DFT results

formula, symmetry, functional, shear elastic modulus [GPa], Young modulus [GPa], expt.
Pd₆TeS₈, Fm3̄m, r2SCAN+rVV10, 23, 64, -
half-Heusler YPdBi, -, r2SCAN, 42, 108, -
Zr₃Os₄Al intermetallic, R3̄m, r2SCAN, 106, 275, -
copper cobalt aluminum oxide Cu₂CoAlO₄, P3̄m1, r2SCAN, 83, 219, -
tungsten iron boride WFe₂B₂, P4/mbm, r2SCAN, 174, 430, -
La₃Sc₃Sb₅Te, P3m1, r2SCAN, 34, 87, -
beryllium scandium thorium oxide Be₃Sc₂Th₃O₁₂, Ia3̄d, r2SCAN, 98, 250, -
Nb₂O₃F₃, I2₁3, r2SCAN+rVV10, 58, 141, -
pyrochlore Gd₂Zr₂O₇, -, r2SCAN, 95, 242, "shear modulus 92 GPa (ultrasonic pulse-echo), Young's modulus 236 GPa (ultrasonic pulse-echo)"
Sm₂Au₉Al₃ intermetallic, C2/c, r2SCAN, 33, 91, -
LiCa₄Tl₃ intermetallic, R3̄m, r2SCAN, 22, 54, -
ruthenium titanium germanide Ru₂TiGe, P4/mmm, r2SCAN+rVV10, 102, 269, -
Ba₂GeSb₄S₁₀, P4₂/mbc, r2SCAN+rVV10, 19, 45, -
LaGa(BO₃)₂, R3̄, r2SCAN, 56, 149, -
potassium copper titanium sulfide K₂Cu₂TiS₄, P4₂/mcm, r2SCAN+rVV10, 22, 56, -
Cu₆Cr₃RhMo₄O₂₄, R3̄, r2SCAN, 114, 291, -
Lu2MoO6, P2/c, r2SCAN, 80, 207, -
magnesium titanium nitride Mg₇Ti₉N₁₆, R3̄m, r2SCAN, 179, 426, -
Li5Cr2V5O12, P1, r2SCAN+U, 105, 256, -
iron nickel arsenide FeNiAs₆, Pn3̄, r2SCAN, 90, 216, -
NH₄In₄IBr₄, P2₁/m, r2SCAN+rVV10, 7, 19, -
Zr₃SeS₅, Pmn2₁, r2SCAN+rVV10, 29, 72, -
iron cobalt silicide FeCo₂Si₆, Cmcm, r2SCAN, 89, 229, -
CaGa2Al2As4, P-3m1, r2SCAN, 45, 111, -
CuPN2, I-42d, r2SCAN+rVV10, 108, 280, -
ordered Ga₀.₅Al₁.₅O₃, R3, r2SCAN, 146, 367, -
Li₃Hf₃Ta₂Co₅Ge₅, R3m, r2SCAN+rVV10, 102, 256, -
tin arsenide SnAs₃, Pnnm, r2SCAN, 16, 40, -
YScSe2, Fd-3m, r2SCAN, 38, 98, -
sodium vanadium oxide NaVO₃, R3̄, r2SCAN+rVV10, 50, 127, -
Be₂GeS₄, P4̄2m, r2SCAN, 52, 126, -
thorium indium nitride Th₂InN, P4/nmm, r2SCAN, 33, 87, -